Computed values

Formula & Symmetry & Case & measured & Theory & Remark & Result \\
\hline
Li2SrCr2Se5 & P2/c & - & - & DFT (r2SCAN) & - & calculated band gap 0.8 eV \\
Sc$_{5}$Ge$_{2}$ & P-1, triclinic & - & - & DFT (r2SCAN) & - & volume 21 Å³/atom \\
InCu$_{2}$BiTe$_{4}$ & I-4, tetragonal & - & - & r2SCAN+rVV10 & - & volume 32 Å³/atom \\
spinel cadmium chromite & - & - & volume 11.34 Å³/atom (diffraction) & r2SCAN+U & - & volume 11 Å³/atom \\
vanadium dioxide(M1) & P2$_{1}$/c, monoclinic & - & density 4.65 g/cm³ & r2SCAN+U & - & density 4.65 g/cm³; energy above competing phases 9 meV/atom \\
FeCaNaO$_{2}$F$_{2}$ & P4/nmm, tetragonal & - & - & r2SCAN+U & - & calculated least direct gap 2.34 eV \\
ZnO (zinc(II) oxide) & Pa-3, cubic & - & ZnO (hexagonal, P63mc): formation enthalpy -1.816 eV/atom (298 K) & DFT (r2SCAN) & - & energy of formation -1.5 eV/atom \\
SrZrO3 & R-3 & (0001) surface & - & DFT (r2SCAN) & - & ionization energy 3.5 eV \\
CrMgAs & P4/nmm, tetragonal & - & - & hybrid DFT (HSE06) & - & calculated band gap 0.0 eV \\
ScHfMnCo3 & R3m & (01-12) surface & - & r2SCAN+rVV10 & - & surface energy 2.5 J/m2 \\
Fe4C & P312 & - & - & DFT (r2SCAN) & - & volume 11 Å³/atom \\
PtFeRe$_{2}$ & P-6m2, hexagonal & - & - & DFT (r2SCAN) & - & bulk modulus 290 GPa \\
PtRhCo$_{4}$ & C2, monoclinic & - & - & DFT (r2SCAN) & - & largest atomic moment 2.08 μB; magnetisation 1.43 T; size of the spin polarisation at Fermi level 66 %; lead of parallel spins over the best other order 156 meV per magnetic atom \\
LiAgSn$_{2}$F$_{10}$·2H$_{2}$O & P1, triclinic & (101) facet & - & DFT (r2SCAN) & perhaps lowered by a distortion & surface energy 0.2 J/m2 \\
TiV5Ga2 & P-4m2 & - & - & DFT (r2SCAN) & the magnetic order is undecided & largest atomic moment 1.41 μB; magnetisation 0.15 T; size of the spin polarisation at Fermi level 13 %; lead of parallel spins over the best other order -35 meV per magnetic atom \\
Na$_{4}$Sr$_{4}$Ti$_{3}$GeRu$_{4}$O$_{24}$ & P-43m, cubic & - & - & hybrid DFT (HSE06) & - & calculated band gap 1.1 eV \\